Calculated properties

Within TPSS, Cu2MgRh in I4/mmm is found to have a formation energy per atom of -0.10 eV atom⁻¹.

Within MACE-MPA-0 (machine-learned potential), AuZn2Zr3 in P4/mmm (remark: without LO-TO splitting) is found to have an ω_max(Γ) of 166 1/cm.

orthorhombic cobalt monophosphide was studied in r²SCAN+rVV10, where its volume per atom equals 11.2 A^3/atom. When it is measured, the volume is 11.66 Å³/atom (diffraction).

Within rev-vdW-DF2, sulfur in Cmme is found to have a lowest optical-branch frequency at the BZ center (negative for an imaginary mode) of 77.64 1/cm.

Within r²SCAN+SOC, Ga5N3P2 in R-3m is found to have a volume per atom of 12.1 A^3/atom.

Within DFT (r2SCAN), AgAuF6 in R-3 is found to have a volume per atom of 16.9 A^3/atom.

Within r²SCAN+D4, Al3P2Bi in P-4m2 is found to have an electron effective mass of 0.41 m₀.

Within DFT (r2SCAN), Cl6CsNa2Rh in R-3 (constrained to the CsAg2RhCl6 lattice) is found to have a lowest optical-branch frequency at the BZ center (negative for an imaginary mode) of 41.50 1/cm, a mean high-frequency relative permittivity of 2.642, a direction-averaged n(0) of 1.625 and a double refraction (ne − no) of -0.080.